DFT results

At the SOGGA11 level, Ag3 Ba2 Li1 Y2 [I4mm, tetragonal] (-1% uniaxial strain along [001]) shows a V/N of 31.0 Å^3/atom.
At the GGA-PBEsol level, Al1 Au1 Ni1 Ti1 [F-43m, cubic] shows an enthalpy of formation of -0.50 eV/atom.
At the r2SCAN+D4 level, Cl6 Rb1 Sr1 Tl1 [P312, trigonal] (on the lattice of CsSrTlCl6) (remark: without LO-TO splitting) shows an ω_max(Γ) of 235 cm^-1.
At the PET-OMat-S (machine-learned potential) level, Ag2Ni3In [R-3m] shows a C44 of 38.16 GPa, a polycrystalline Poisson's ratio ν (Hill average) of 0.351, a longitudinal sound velocity vl (polycrystalline) of 4.230 km/s, a vt (polycrystal) of 2.027 km/s and an elastic Debye temperature θD of 275.1 K.
According to PET-OMat-S (machine-learned potential), S5 Se1 Zn6 [P31m, trigonal] has an average lattice thermal conductivity at 300 K of 18.42 W/m-K, a κL perpendicular to c at 300 K of 17.87 W/m-K, a lattice thermal conductivity parallel to c (300 K) of 19.52 W/m-K and an isotropic average of the lattice thermal conductivity tensor at 300 K in the absence of isotopic disorder of 19.45 W/m-K.
At the SG4 level, Bi2 Li5 Rb1 [P3m1, trigonal] shows a C44 of 3.78 GPa and a polycrystalline Poisson's ratio ν (Hill average) of 0.261.
According to HISS, Ag1 Cd1 Cu1 S2 Se2 Sn1 [P1, triclinic] has a me* of 0.15 mₑ.
At the SevenNet-l3i5 (machine-learned potential) level, Ni6 Sb1 Sn1 [P-6m2, hexagonal] shows a C44 of 44.31 GPa, a polycrystalline Poisson's ratio ν (Hill average) of 0.363, a longitudinal sound velocity vl (polycrystalline) of 4.933 km/s, a vt (polycrystal) of 2.290 km/s and an elastic Debye temperature θD of 327.8 K.
According to GGA-PBEsol, Ag1 In1 Mg2 Se4 [I-42m, tetragonal] (+1.5% biaxial strain in the (100) plane, other dimensions held) has a lowest zone-center optical phonon frequency (negative if imaginary) of 46.99 cm^-1.
At the GGA-PBEsol level, N4 Nb2 Ru1 Ti1 [P-3m1, trigonal] (on the lattice of TiMo2RuN4) shows a basal-plane resistivity due to electron-phonon scattering at 300 K of 59.82 micro-ohm cm, a c-axis electron-phonon resistivity at 300 K of 171.1 micro-ohm cm, an electron-phonon coupling constant λ of 1.158 and a 300 K electron mean free path of 2.012 nm.
At the HSE06+D3(BJ) level, Se [P42/mnm] shows a V/N of 24.9 Å^3/atom. When Se (P21/c) is measured, the volume is 28.47 Å³/atom (173 K, diffraction).
At the GGA-PBEsol level, Ag1 Au2 In2 Sn1 [P-4m2, tetragonal] shows a C33 of 97.57 GPa, a C44 of 12.31 GPa, a polycrystalline Poisson's ratio ν (Hill average) of 0.416, a longitudinal sound velocity vl (polycrystalline) of 3.113 km/s, a vt (polycrystal) of 1.179 km/s and an elastic Debye temperature θD of 140.7 K.
At the WC level, Mo1 P2 [C2/m, monoclinic] (-3% biaxial strain in the (001) plane) shows a V/N of 13.9 Å^3/atom.
At the r²SCAN level, Ag1 Al4 Cu1 [P4/mcc, tetragonal] shows a B0 of 102 GPa.
According to GGA-PBEsol, Cd1 In2 O6 Zn2 [R3m, rhombohedral] has an enthalpy of formation of -1.39 eV/atom.
At the rMS-RPBEl level, Au2 Ni1 Zn1 [P4/mmm, tetragonal] shows an enthalpy of formation of -0.16 eV/atom.